Calculated properties

Task: estimate the GGA-PBE result for Mg3AsBi [Pmm2].
Answer: cell volume per atom 27.9 Å3/atom

Q: What does GGA-PBE give for Ti5Nb [Cm]?
A: The cell volume per atom is 17.5 Å3/atom.

Task: estimate the PET-MAD-S 1.6 (machine-learned potential) result for ordered Na2Mo0.5W0.5O4 [F-43m].
Answer: cell volume per atom 13.3 Å3/atom

Q: What does GGA-PBEsol give for Ni2In3 [P-3m1]?
A: The cell volume per atom is 17.3 Å3/atom.
When it is measured, the volume is 17.65 Å³/atom (diffraction).

Task: estimate the GGA-PBEsol result for ordered Ge0.5Sn1.5SiN4 [Pm].
Answer: cell volume per atom 13.7 Å3/atom

Q: What does GGA-PBE give for ordered PbZr0.5Ti0.5O3 [Pmm2]?
A: The cell volume per atom is 14.3 Å3/atom.

Task: estimate the r²SCAN result for ZrRuV [P-62m].
Answer: cell volume per atom 16.7 Å3/atom

Q: What does DFT-LDA give for MnSbSe2I [C2/m]?
A: The cell volume per atom is 25.3 Å3/atom.
In the lab, it shows a volume of 27.15 Å³/atom (153 K, diffraction).

Q: What does MACE-MPA-0 (machine-learned potential) give for Ge3Si3N8 [R-3m]?
A: The cell volume per atom is 9.3 Å3/atom.

Task: estimate the GGA-PBE result for ordered Hf0.5Zr0.5O2 [Pmmn].
Answer: cell volume per atom 11.4 Å3/atom

Q: What does PET-OMat-S (machine-learned potential) give for Al6CoNi2 [P-31m]?
A: The cell volume per atom is 13.7 Å3/atom.

Q: What does PET-OMAD-S (machine-learned potential) give for NaLi3H4 [Pm-3m]?
A: The cell volume per atom is 9.7 Å3/atom.

Task: estimate the GGA-PBEsol result for CuAl2-type CrSb2 [I4/mcm].
Answer: cell volume per atom 19.4 Å3/atom
In the lab, CrSb2 (Pnnm) shows a volume of 22.59 Å³/atom (diffraction).

Q: What does GGA-PBE give for RhCoAl2 [P4/mmm]?
A: The cell volume per atom is 12.6 Å3/atom.

Task: estimate the MACE-MPA-0 (machine-learned potential) result for Na4Zn4SiCSe2 [I4mm].
Answer: cell volume per atom 20.6 Å3/atom

Q: What does PET-MAD-S 1.6+D3(BJ) (machine-learned potential) give for tetragonal lanthanum vanadate?
A: The cell volume per atom is 15.0 Å3/atom.
As measured, LaVO4 (P21/c) has a volume of 13.91 Å³/atom (diffraction).

Q: What does AM05 give for spinel LiTi2O4?
A: The cell volume per atom is 10.5 Å3/atom.
In the lab, it shows a volume of 10.55 Å³/atom (diffraction).

Q: What does DFT-LDA give for zirconium tetrabromide [P2/c]?
A: The cell volume per atom is 29.6 Å3/atom.

Task: estimate the PET-OMat-S (machine-learned potential) result for RuZnB4 [Pmm2].
Answer: cell volume per atom 9.2 Å3/atom

Q: What does rev-vdW-DF2 give for MoReS4 [Pm]?
A: The cell volume per atom is 17.8 Å3/atom.

Q: What does SevenNet-l3i5 (machine-learned potential) give for W2Re [Fmmm]?
A: The cell volume per atom is 15.9 Å3/atom.

Q: What does GGA-PBEsol give for hcp magnesium [P63/mmc]?
A: The cell volume per atom is 22.5 Å3/atom.
Experimentally, Mg (P63/mmc) has a volume of 23.79 Å³/atom (diffraction).

Q: What does CHGNet 0.3.0+D3(BJ) (machine-learned potential) give for tetradymite-type Sb2SeTe2?
A: The cell volume per atom is 29.7 Å3/atom.
When Sb2SeTe2 (R-3m) is measured, the volume is 30.32 Å³/atom (302 K, diffraction).

Q: What does MACE-MPA-0 (machine-learned potential) give for TiNiTaCo6Al3 [Pmm2]?
A: The cell volume per atom is 12.4 Å3/atom.

Q: What does PET-OMat-S (machine-learned potential) give for NiAl [R-3m]?
A: The cell volume per atom is 12.0 Å3/atom.
When NiAl (Pm-3m) is measured, the volume is 11.96 Å³/atom (diffraction).

Q: What does MACE-MPA-0 (machine-learned potential) give for Nb2GaC [P63/mmc]?
A: The cell volume per atom is 14.8 Å3/atom.

Task: estimate the GGA-PBEsol result for ordered Cd0.5Mg0.25Zn0.25S0.5Se0.5 [Fmm2].
Answer: cell volume per atom 24.9 Å3/atom

Q: What does DFT-LDA give for NaYAsBr [R3m]?
A: The cell volume per atom is 25.3 Å3/atom.

Task: estimate the MACE-MPA-0 (machine-learned potential) result for FePdNi2 [I4/mmm].
Answer: cell volume per atom 12.4 Å3/atom

Q: What does GGA-PBEsol give for ordered Sn0.25Ge0.75O2 [Immm]?
A: The cell volume per atom is 10.1 Å3/atom.

Task: estimate the GGA-PBEsol result for thallium indium disulfide-II.
Answer: cell volume per atom 23.3 Å3/atom
Experiment gives it a volume of 23.39 Å³/atom (diffraction).

Q: What does GFN1-xTB (tight binding) give for B6N3AsP2 [Cm]?
A: The cell volume per atom is 9.0 Å3/atom.